{"formula": "rock-salt CaSe", "sg": "Fm-3m", "case": "(110) facet, t_film = 8.3 Å", "xc": "PET-MAD-S 1.6 (machine-learned potential)", "surface energy σ [J/m2]": 0.87}
{"formula": "ordered CdSe0.75Te0.25", "sg": "Pmm2", "xc": "DFT (PBEsol)", "calculated bandgap [eV]": 0.34}
{"formula": "GaAlO3", "sg": "R-3", "case": "(0001) facet, t_film = 8.9 Å", "xc": "MACE-MPA-0+D3(BJ) (machine-learned potential)", "surface energy σ [J/m2]": 1.42}
{"formula": "HfTa2NbN4", "sg": "P-6m2", "case": "hafnium-site tungsten, substituted fraction x = 1/4", "xc": "PET-OMAD-S (machine-learned potential)", "substitution energy [eV]": 3.23}
{"formula": "Pt3Au2Cu", "sg": "C2/m", "case": "(100) facet, t_film = 17.3 Å", "xc": "BLYP", "calculated bandgap [eV]": 0.00}
{"formula": "ZnSnSb2", "case": "(110) film, about 9 Å thick, with As for the outermost Sb", "xc": "DFT (r2SCAN)", "E_vac − E_VBM [eV]": 4.93}
{"formula": "MgPbSSe", "sg": "Cm", "case": "-1.6% biaxial strain in the (11-20) plane", "xc": "DFT (PBE)", "lattice parameter a [Å]": 6.878, "lattice parameter b [Å]": 4.093, "unit-cell parameter c [Å]": 7.041}
{"formula": "ordered W0.5Mo0.5S1.5Se0.5", "sg": "P3m1", "xc": "GFN1-xTB (tight binding)", "remark": "doubtful: it relaxed to a cell whose proportions differ from the given one's by over 8%", "calculated width of the largest electronic gap close to EF [eV]": 1.298, "calculated E_LUMO − E_HOMO [eV]": 1.298}
{"formula": "TaP", "sg": "I41md", "case": "(110) facet, t_film = 8.2 Å", "xc": "WC", "work function [eV]": 4.19}
{"formula": "Hf2TiN3", "sg": "Immm", "case": "hafnium-site tantalum, 25% Ta-doped", "xc": "DFT (PBE)", "average DOS within approximately ±0.4 eV of the Fermi level [states/eV per atom]": 0.389}
{"formula": "NbWSe4", "sg": "C2/m", "case": "2D form, number of layers: 2", "xc": "PBE+D3(BJ)", "energy of cleavage [J/m2]": 0.63}
{"formula": "Mo2S2SeTe", "sg": "Cm", "xc": "GLLB-SC", "hole effective mass (harmonic mean over directions) [m₀]": 0.825}
{"formula": "BaScAlB2O7", "sg": "R3", "xc": "DFT (PBE)", "conduction-band effective mass [m₀]": 0.58}
{"formula": "face-centered cubic Mg", "case": "(311) facet, t_film = 8.1 Å", "observed": "Mg (phase not stated): work function = 3.66 eV (polycrystal, not well substantiated, photoelectric)", "xc": "WC", "work function [eV]": 3.69}
{"formula": "CdAs", "sg": "Pbca", "case": "(001) facet, t_film = 12.2 Å", "xc": "HSE06@PBE", "E_vac − E_CBM [eV]": 4.00}
{"formula": "HfVN2", "sg": "P-6m2", "case": "(11-20) surface, 8.8 Å film", "xc": "DFT (PBEsol)", "work function [eV]": 3.88}
{"formula": "ordered AgBr0.75Cl0.25", "sg": "Pm-3m", "xc": "DFT (r2SCAN)", "calculated bandgap [eV]": 1.21}
{"formula": "CoFe", "sg": "P-6m2", "xc": "DFT (r2SCAN)", "remark": "doubtful", "average DOS within approximately ±0.2 eV of the Fermi level [states/eV per atom]": 1.651, "average vF [10⁵ m/s]": 2.653}
{"formula": "Mo3SeS5", "sg": "Cm", "xc": "PBE+D3(BJ)", "formation energy [eV per atom]": -0.96}
{"formula": "ordered In0.5Ga0.5Sb", "sg": "P3m1", "case": "(11-20) facet, t_film = 6.8 Å", "xc": "DFT (r2SCAN)", "E_vac − E_VBM [eV]": 5.12}
{"formula": "TiPtCuAl3", "sg": "Amm2", "case": "(010) facet, t_film = 3.7 Å", "xc": "DFT (r2SCAN)", "calculated bandgap [eV]": 0.00}
{"formula": "WS2", "sg": "P63/mmc", "case": "sheet, 3 layers", "observed": "WS2 (R3m): electron affinity = 3.62 eV (film, 1 layer, inverse photoemission with UPS)", "xc": "DFT (PBE)", "E_vac − E_CBM [eV]": 3.83}
{"formula": "ZrTiSi4", "sg": "Amm2", "case": "neutral Zr-on-Ti antisite, 30-atom cell, from the pure elements", "xc": "DFT (PBEsol)", "remark": "doubtful: it includes the strain energy of another functional's geometry", "formation enthalpy [eV]": -0.28}
{"formula": "HfSnSi2O8", "sg": "I-4m2", "case": "tin-site scandium, substituted fraction x = 1/4", "xc": "DFT (PBE)", "lattice parameter a [Å]": 6.616, "unit-cell parameter c [Å]": 6.046, "avg. dopant–NN distance (8 neighbors) [Å]": 2.238, "volume change per atom [%]": 0.259}
{"formula": "InGaSSe", "case": "Mg substituting for In in a sheet, 1 in 9", "xc": "BLYP+D3", "remark": "doubtful: it includes the strain energy of another functional's geometry", "substitution energy [eV]": -0.68}
{"formula": "AlN", "sg": "F-43m", "case": "neutral N interstitial, 54-atom cell", "xc": "DFT (PBEsol)", "maximum displacement of a host atom from its unrelaxed position [Å]": 0.562}
{"formula": "NiSeS", "sg": "P21/c", "case": "(001) surface, 11.4 Å film", "xc": "DFT (PBE)", "work function [eV]": 4.75}
{"formula": "TiWSi4", "sg": "Amm2", "case": "(010) surface, 8.4 Å film", "xc": "DFT (PBEsol)", "surface energy σ [J/m2]": 2.02}
{"formula": "SnZnTe2", "sg": "R3m", "xc": "rev-vdW-DF2", "remark": "doubtful: the gap is so narrow that the bands may be inverted", "hole effective mass (harmonic mean over directions) [m₀]": 0.258}
{"formula": "ordered Mg0.5Zn0.5O", "sg": "P-6m2", "case": "(11-20) facet, t_film = 5.2 Å", "xc": "DFT (PBEsol)", "surface energy σ [J/m2]": 1.18}
{"formula": "2H-SiC", "case": "silicon-site gallium, substituted fraction x = 1/18", "xc": "mBJ", "remark": "doubtful: the moment doesn't fit the electron count, so bands are partly filled on this k-mesh", "net spin magnetisation per cell [μ_B]": 0.826, "largest atomic spin magnetic moment [μ_B]": 0.090}
{"formula": "NbWMoSi6", "sg": "I4mm", "case": "neutral antisite molybdenum on the tungsten sublattice, 36 atoms/cell", "xc": "DFT (PBE)", "avg. 1NN radial relaxation around the defect (+ outward, − inward) [Å]": -0.004, "maximum displacement of a host atom from its unrelaxed position [Å]": 0.005}